formula & symmetry & method & theoretical band-gap energy [eV] & measured \\
\hline
La3AsS5Br2 & Cc & hybrid DFT (HSE06) & 3.1 & band gap 2.83 eV (monoclinic, Pr3AsS5Cl2 type, powder, 300 K, UV-Vis diffuse reflectance) \\